formula, space group, system, method, remark, result, experimental value
AgAl, "P-6m2, hexagonal", (0001)-plane biaxial strain: +1.6%, PET-MAD-S 1.6 (machine-learned potential), without LO-TO splitting, highest Γ-point phonon frequency 239 1/cm, -
MgPbO3, R3c, at 5 GPa, PW91, -, calculated bandgap energy 1.16 eV, -
La2Y2Lu2O9, "P3m1, trigonal", -2.4% axial strain in the [0001] direction, PBE, -, average volume per atom 14.3 Å³/atom, -
InGaO3, "R3c, rhombohedral", -, PBE, -, average volume per atom 11.4 Å³/atom, InGaO3 (P63/mmc): volume 11.42 Å³/atom (diffraction)
zinc-blende Si0.5Ge0.5, -, -, revPBE, doubtful: it includes the strain energy of another functional's geometry, relative total energy (Imm2 phase taken as zero) 7.38 meV atom⁻¹, -
TlGa3AlSb5, "R3m, rhombohedral", -, HSE06, -, calculated bandgap energy 0.00 eV, -
Ti3W4, "Fmmm, orthorhombic", -1.6% axial strain in the [001] direction, EAM (force field), -, average volume per atom 16.5 Å³/atom, -
AlBNAs, "Pmm2, orthorhombic", pressure: 12 GPa, TPSS, -, "near-Fermi-level density of states (DOS, window half-width ≈ 0.2 eV) 0.178 states/eV per atom; mean carrier speed at the Fermi energy 8.707 10⁵ m/s", -
TiTa, "Pm-3m, cubic", -, EAM (force field), -, relative total energy (P3m1 phase taken as zero) 19.00 meV atom⁻¹, -
BaSrNb2O6, Fm-3m, -, PBE, -, ΔH_f -2.83 eV/atom, -
bcc Li, -, -, PBE, -, elastic stiffness constant C44 11.36 GPa; VRH Poisson's ratio 0.358, "C44 10.8 GPa (bcc, single crystal, 78 K, adiabatic), Poisson's ratio 0.36 (bcc, polycrystal, derived from measured elastic moduli)"
InNbC2, P63mc, -, PET-OMAD-S (machine-learned potential), without LO-TO splitting, highest Γ-point phonon frequency 805 1/cm, -
CoNi2Al2, "Imm2, orthorhombic", -, PBE, -, ΔH_f -0.24 eV/atom, -
ordered W0.5Mo0.5S0.75Se1.25, "P3m1, trigonal", pressure: 4 GPa, GFN1-xTB (tight binding), -, average volume per atom 17.3 Å³/atom, -
CaYbMg4Bi4, "C2/m, monoclinic", -, SevenNet-0 (machine-learned potential), -, ΔH_f -0.53 eV/atom, -
HfC, Fm-3m, on the lattice of TiC, PBE, -, "near-Fermi-level density of states (DOS, window half-width ≈ 0.2 eV) 0.126 states/eV per atom; G_H 282.0 GPa; isotropic Young's modulus in the Voigt–Reuss–Hill (VRH) scheme 715.6 GPa; elastic stiffness constant C11 1116 GPa; elastic stiffness constant C12 215.8 GPa; elastic stiffness constant C44 204.4 GPa", "unstrained HfC (B1 NaCl, Fm-3m): shear modulus 193 GPa; unstrained HfC (rock salt, Fm-3m): Young's modulus 424 GPa"
InAl2Sb3, "Cm, monoclinic", -, vdW-DF, -, calculated bandgap energy 0.54 eV, -
B2 RuAl, Pm-3m, "+2% biaxial strain in the (001) plane, other dimensions held", MACE-MPA-0 (machine-learned potential), without LO-TO splitting, highest Γ-point phonon frequency 262 1/cm, -
ordered MoS0.5Se1.5, "P3m1, trigonal", -, PBE+D3(BJ), -, unit cell dimension a 3.244 Å; length of lattice vector c 12.57 Å; mass per unit volume 6.683 g/cm^3; mean nearest-neighbour distance 2.485 Å, -
ScCl2, Fm-3m, -, PBE, -, ΔH_f -1.63 eV/atom, -
FeNiB2, "Amm2, orthorhombic", (001)-plane biaxial strain: -2.4%, PBE, -, calculated bandgap energy 0.00 eV, -
Fe5Rh4Cu, "P4/m, tetragonal", -, AM05, -, net magnetization 1.95 μB per atom, -
CsCl-type CoSi, Pm-3m, -, LDA, -, ΔH_f -0.44 eV/atom, "CoSi (FeSi type, P213): formation enthalpy -0.52 eV/atom"
RbTlSnF6, "P3m1, trigonal", -, PBEsol, -, ΔH_f -2.52 eV/atom, -